Simulation summary

Crystal & Space group & System & Functional & Remark & Result & experiment \\
\hline
TiOsP & P-62m & -2% biaxial strain in the (10-10) plane & vdW-DF2 & - & cell volume per atom 15 Å3/atom & - \\
CsAuCuI$_3$ & Ama2 & - & PBE & - & a 6.186 Å; unit cell dimension b 14.32 Å; c-axis lattice parameter 10.65 Å; ρ$_{calc}$ 5.451 g/cc; nearest-neighbor distance averaged over all atoms 2.928 Å & - \\
24R-silicon carbide & - & biaxial ε$_∥$ = +2%, (0001) plane & MEAM (force field) & - & elastic strain energy 13.79 meV per atom; average in-plane stress (σ$_{xx}$ + σ$_{yy}$)/2 (tensile > 0) 10.38 GPa & - \\
InMnH$_3$ & R3m & - & PBE & - & average DOS within approximately ±0.2 eV of the Fermi level 0.310 states/eV per atom; spin polarization ratio near the Fermi energy -10.74 %; largest local magnetic moment (spin contribution) 1.224 Bohr magnetons & - \\
Na2MgZnAs2 & P-4m2 & - & PET-MAD-S 1.6 (machine-learned potential) & - & bulk elastic modulus 41 GPa & - \\
α-quartz silica & - & - & HSE06+D3(BJ) & - & computed direct band gap 7.991 eV & SiO2 (P42/mnm): optical gap = 8.75 eV (single crystal, 290 K, optical absorption threshold) \\
TiTaO$_4$ & P$\bar{4}$m2 & at 4 GPa & r²SCAN & - & average DOS within approximately ±0.2 eV of the Fermi level 0.413 states/eV per atom; spin polarization ratio near the Fermi energy 79.19 %; largest local magnetic moment (spin contribution) 0.613 Bohr magnetons & - \\
pseudocubic cadmium indium selenide & - & [110], [001] shear strain component = +6.75% & HSE06@PBE & - & computed direct band gap 1.501 eV & unstrained CdIn2Se4 (α, P-42m): smallest direct gap = 1.65 eV (thermoreflectance) \\
HfTiIr$_2$Si$_4$ & Pm & - & RPBE & - & computed bandgap energy 0.0 eV & - \\
Zr4HfO10 & Immm & - & PBE0+D3(BJ)-ATM & - & computed direct band gap 5.886 eV & - \\
GeSi$_2$N$_4$ & Imma & under uniaxial strain of +1.2% in the [100] direction & PBEsol & - & cell volume per atom 9 Å3/atom & - \\
CuBiSCl$_2$ & Cmcm & - & LDA & doubtful & hole eff. mass (directional harmonic avg.) 1.005 mₑ & - \\
GeSi$_5$ & Pmma & under uniaxial strain of -2.4% in the [010] direction & r²SCAN & - & cell volume per atom 20 Å3/atom & - \\
fcc copper & - & - & TPSS & - & average DOS within approximately ±0.2 eV of the Fermi level 0.293 states/eV per atom; Fermi velocity averaged over the Fermi surface 11.09 10⁵ m/s & - \\
WMoCo6 & P-6m2 & -1% uniaxial strain along [0001] & EAM (force field) & - & elastic strain energy 1.060 meV per atom; σ (uniaxial, tension positive) -2.802 GPa & - \\
aluminum oxide & R3m & - & PBE+D4 & - & computed bandgap energy 4.2 eV & Al2O3 (α, R-3c): band gap = 8.8 eV (300 K) \\
SrScCuS$_3$ & Cmcm & - & MACE-MPA-0 (machine-learned potential) & - & cell volume per atom 20 Å3/atom & - \\
Ag2InGaO4 & P2/m & - & MACE-MPA-0 (machine-learned potential) & - & cell volume per atom 14 Å3/atom & - \\
Fe$_2$SSe & P4mm & - & r²SCAN & - & average DOS within approximately ±0.2 eV of the Fermi level 0.573 states/eV per atom; Fermi velocity averaged over the Fermi surface 2.918 10⁵ m/s & - \\
NaYSeTe & R3m & - & PET-MAD-S 1.6 (machine-learned potential) & - & bulk elastic modulus 34 GPa & - \\
CoFe & Amm2 & biaxial ε$_∥$ = -2.4%, (100) plane & PBEsol & - & net spin moment 2.1 Bohr magnetons per atom & unstrained CoFe (ordered CsCl type, Pm-3m): saturation moment per atom = 2.5 μB (298 K, atomically ordered, approximate value) \\
CoAg & P3m1 & ε$_{biax}$ = -1.5% in the (0001) plane, all other strains zero & optB88-vdW & - & net spin moment 0.8 Bohr magnetons per atom & - \\
WSeTe & P63mc & -2.25% biaxial strain in the (0001) plane & PBE+D3(BJ) & - & (0001) out-of-plane strain 0.947 % & - \\
NbAlN$_2$ & P$\bar{6}$ & - & SevenNet-l3i5 (machine-learned potential) & - & E$_{form}$ -0.8 eV/atom & - \\
MgCu$_3$O$_4$ & P3m1 & - & MACE-MPA-0 (machine-learned potential) & - & shear modulus (VRH average) 21.59 GPa; E$_{VRH}$ 61.29 GPa; c$_{11}$ 168.7 GPa; c$_{12}$ 130.8 GPa; c$_{13}$ 100.2 GPa; c$_{33}$ 153.8 GPa & - \\
SnGe$_3$O$_8$ & Cmmm & - & PBE & - & lowest optical phonon frequency at Γ (imaginary shown as negative) 133.1 cm⁻¹ & - \\
KTiOSe & Pmm2 & biaxial ε$_∥$ = -1.5%, (100) plane & SCAN & - & largest local magnetic moment (spin contribution) 0.885 Bohr magnetons & - \\
CdAlS$_2$F & P4/mmm & lattice fixed to that of PbAlS$_2$F & PET-MAD-S 1.6 (machine-learned potential) & - & shear modulus (VRH average) 40.12 GPa; E$_{VRH}$ 100.0 GPa; c$_{11}$ 116.7 GPa; c$_{12}$ 77.43 GPa; c$_{13}$ 11.08 GPa; c$_{33}$ 160.9 GPa & - \\
WSSe & - & ultrathin sheet, +3% in-plane uniaxial strain perpendicular to the shortest lattice vector & Stillinger-Weber (force field) & without LO-TO splitting & highest-frequency Γ mode without LO–TO splitting 459 cm⁻¹ & - \\
SrSn$_2$As$_2$ & R$\bar{3}$m & biaxial ε$_∥$ = +0.8%, (0001) plane & revPBE+D3(BJ) & without LO-TO splitting & highest-frequency Γ mode without LO–TO splitting 195 cm⁻¹ & - \\
AlGaCuS$_4$ & - & ultrathin sheet & WC & doubtful & work function φ 6.6 eV & - \\
MgZrBi$_2$ & R$\bar{3}$m & under uniaxial strain of +1% in the [0001] direction & PBEsol & - & cell volume per atom 27 Å3/atom & - \\